DFT results

compound	space group	system	method	remark	result	experimental value
BaTaP2	R-3m	-	OFR2	-	formation energy per atom -0.87 eV per atom	-
VS₂H	R3m	uniaxially strained by +1% along [1-100]	HSE06+D3	-	computed band-gap energy 1.69 eV	-
Pb₃SeO₆	R-3	-	SevenNet-l3i5 (machine-learned potential)	-	G_Hill 24.03 GPa; Hill Young's modulus E_H 64.68 GPa; C11 103.3 GPa; C12 61.84 GPa; C13 47.29 GPa; C33 110.9 GPa	-
Pt5RuZn4	P4/mmm	-	vdW-DF-cx	doubtful: it includes the strain energy of another functional's geometry	formation energy per atom -0.38 eV per atom	-
naquite (FeSi)	-	P = 4 GPa	r2SCAN	without LO-TO splitting	highest Γ-point phonon frequency 501 cm⁻¹	FeSi (cubic B20, P213) at ambient pressure: highest zone-centre phonon 454 cm⁻¹ (single crystal, 4 K, far-infrared reflectivity)
Co₃AuSn₆	R-3m	-	PET-OMat-S (machine-learned potential)	-	min. optical phonon freq. at Γ (imag. as negative) 50.17 cm⁻¹	-
Au₄AgGa	Cmmm	-	HSE06	doubtful: the k-mesh, or the interpolation on it, may be too coarse	electronic DOS in a window of about ±0.2 eV centered on the Fermi energy 0.227 states/eV per atom	-
Mo₂O₂ICl₇	P1	P = 2 GPa	HLE17	-	electron band mass 1.46 m_0	-
LaPd₄Al	Cmmm	-	LDA	-	electronic DOS in a window of about ±0.2 eV centered on the Fermi energy 0.313 states/eV per atom	-
Ag4Pt	R-3m	-	MACE-MPA-0 (machine-learned potential)	-	compression modulus 109 GPa	-
MnCu4Al5	P4/mmm	-	PBEsol	-	electronic DOS in a window of about ±0.2 eV centered on the Fermi energy 0.334 states/eV per atom; spin polarization near the Fermi level -39.12 %; maximum local spin moment 1.090 Bohr magnetons; MAE (positive for easy axis) 0.005 meV atom⁻¹; MAE per unit volume (positive for easy-axis anisotropy) 0.067 MJ/m³; local orbital moment on the most magnetic species 0.023 Bohr magnetons	-
Mg₆SeS₂Te₃	P31m	-	r2SCAN+D4	doubtful	hole effective mass (harmonic mean over directions) 0.513 m_0	-
HfTi₂PdNi₃P₄	Pm	P = 6 GPa	rev-vdW-DF2	-	computed band-gap energy 0.00 eV	-
Sr2CuPd3P4	P-4m2	on the lattice of Sr2CuNi3P4	HSE06	-	electronic DOS in a window of about ±0.2 eV centered on the Fermi energy 0.259 states/eV per atom	-
SnGe₂C₃Si₂	P1	(001) plane strained biaxially by +1.2%	r2SCAN	-	strain energy E_s 3.261 meV atom⁻¹; half-trace of the in-plane stress tensor (compression negative) 3.080 GPa	-
HfPd2Se6	C2/m	-1% biaxial strain in the (010) plane	rev-vdW-DF2	-	electronic DOS in a window of about ±0.2 eV centered on the Fermi energy 0.140 states/eV per atom	-
C₉H₁₁ClN₂O	P-1	P = 0.5 GPa	HISS	-	computed smallest valence-to-conduction band gap at the same k-point 4.041 eV	-
Na2ZrSeO6	R-3	-	MACE-MPA-0 (machine-learned potential)	-	C44 54.14 GPa; ν_VRH 0.294; longitudinal wave velocity of the polycrystalline aggregate 7.045 km s⁻¹; transverse sound velocity v_t of the polycrystalline aggregate 3.806 km s⁻¹; θ_D from elastic constants 557.9 K	-
Mg₂GaVO₆	R3	-	PBEsol	without LO-TO splitting	highest Γ-point phonon frequency 748 cm⁻¹	-
Nb₂Pb	I4/mmm	-	LDA	-	computed band-gap energy 0.00 eV	-
MgIn₂	I4/mmm	uniaxially strained by +1.5% along [110]	MACE-MPA-0 (machine-learned potential)	-	min. optical phonon freq. at Γ (imag. as negative) 41.80 cm⁻¹	-
CrFeRhGe	F-43m	-	MACE-MPA-0 (machine-learned potential)	without LO-TO splitting	highest Γ-point phonon frequency 202 cm⁻¹	-
Sn₆GeSi₅	P3m1	(11-20) plane strained biaxially by -1.5%	PET-MAD-S 1.6+D3(BJ) (machine-learned potential)	-	volume 26.8 A^3/atom	-
TlNbO₄	P2/c	-	SevenNet-0 (machine-learned potential)	-	G_Hill 29.44 GPa; Hill Young's modulus E_H 81.67 GPa; ν_VRH 0.387; longitudinal wave velocity of the polycrystalline aggregate 4.598 km s⁻¹; transverse sound velocity v_t of the polycrystalline aggregate 1.973 km s⁻¹; θ_D from elastic constants 280.7 K	-